Calculated properties

According to DFT (r2SCAN), a neutral Al-site vacancy (V_Al) (site 2 of 2) in monoclinic Ga₃Al₄N₇ in C2/m (42-atom supercell) has a calculated widest gap near the Fermi level of 2.872 eV and a calculated gap between filled and empty levels of 0.000 eV. According to r2SCAN+rVV10, a neutral Na vacancy (site 1 of 4) in Na4CoO4 in P-1 (36-atom cell) (remark: not the ground state) has a calculated widest gap near the Fermi level of 0.933 eV and a calculated gap between filled and empty levels of 0.000 eV. According to CAM-B3LYP, orthorhombic Zn₃S₂Se in Cmc2₁ has a calculated widest gap near the Fermi level of 5.840 eV and a calculated gap between filled and empty levels of 5.840 eV. At the hybrid DFT (HSE06) level, KZn2BO3Br2 in R32 shows a calculated widest gap near the Fermi level of 5.139 eV and a calculated gap between filled and empty levels of 5.139 eV. In experiments on KZn2BO3Br2 (R32), the optical gap is 6.01 eV (UV absorption edge). At the hybrid DFT (HSE06) level, V substituting for Ta in TlTaF6 in Fm-3m (1 in 4) (remark: doubtful) shows a calculated widest gap near the Fermi level of 3.144 eV. At the hybrid DFT (HSE06) level, an In substitutional on Ga (In_Ga) (site 4 of 4) in monoclinic Ga₄Al₃N₇ in Cm (sublattice concentration 1/8) shows a calculated widest gap near the Fermi level of 3.589 eV and a calculated gap between filled and empty levels of 3.589 eV. At the r2SCAN+rVV10 level, a Pb substitutional on In (Pb_In) in orthorhombic ordered In₀.₂₅Al₀.₇₅As in Pmm2 (sublattice concentration 1/4) shows a calculated widest gap near the Fermi level of 0.782 eV and a calculated gap between filled and empty levels of 0.000 eV. At the hybrid DFT (HSE06) level, monoclinic In₆P₅As in Pm shows a calculated widest gap near the Fermi level of 1.200 eV and a calculated gap between filled and empty levels of 1.200 eV.